DFT results

Compound  Space group  Functional  Result  expt.
Hg3PoF6  P1  hybrid DFT (HSE06)  theoretical minimum vertical gap between the valence and conduction bands 2.96 eV  -
Sr4BiSbO  I4mm  hybrid DFT (HSE06)  theoretical minimum vertical gap between the valence and conduction bands 1.68 eV  -
KSbP2Se6  P21  hybrid DFT (HSE06)  theoretical minimum vertical gap between the valence and conduction bands 2.58 eV  -
smithsonite (zinc(II) carbonate)  R-3c  hybrid DFT (HSE06)  theoretical minimum vertical gap between the valence and conduction bands 6.82 eV  -
O3-NaRhO2  -  DFT (r2SCAN)  theoretical minimum vertical gap between the valence and conduction bands 1.82 eV  band gap 1.8 eV (298 K, UV-vis diffuse reflectance)
Sr(HF)2(HF2)F  Pcca  hybrid DFT (HSE06)  theoretical minimum vertical gap between the valence and conduction bands 9.82 eV  -
Ra3SnSeS3  R3m  hybrid DFT (HSE06)  theoretical minimum vertical gap between the valence and conduction bands 2.21 eV  -
La2GeI2  R-3m  HSE06+D3  theoretical minimum vertical gap between the valence and conduction bands 0.67 eV; density ρ 5.66 g cm⁻³; formation energy with respect to competing phases -5 meV/atom  -
GeS2  Pmc21  hybrid DFT (HSE06)  theoretical minimum vertical gap between the valence and conduction bands 2.48 eV  -
ScOI  R-3m  hybrid DFT (HSE06)  theoretical minimum vertical gap between the valence and conduction bands 2.83 eV  -
Ba3In2O5Cl2  I213  hybrid DFT (HSE06)  theoretical minimum vertical gap between the valence and conduction bands 4.26 eV  -
GeSi2O6  C2  hybrid DFT (HSE06)  theoretical minimum vertical gap between the valence and conduction bands 6.68 eV  -
thallium(I) uranate (Tl2UO4)  P-3m1  hybrid DFT (HSE06)  theoretical minimum vertical gap between the valence and conduction bands 3.18 eV  -
KLaGeSe4  P21  hybrid DFT (HSE06)  theoretical minimum vertical gap between the valence and conduction bands 2.59 eV  -
natrolite (Na2Al2Si3O10·2H2O)  -  hybrid DFT (HSE06)  theoretical minimum vertical gap between the valence and conduction bands 6.41 eV  -
RbBaAs  F-43m  hybrid DFT (HSE06)  theoretical minimum vertical gap between the valence and conduction bands 1.83 eV  -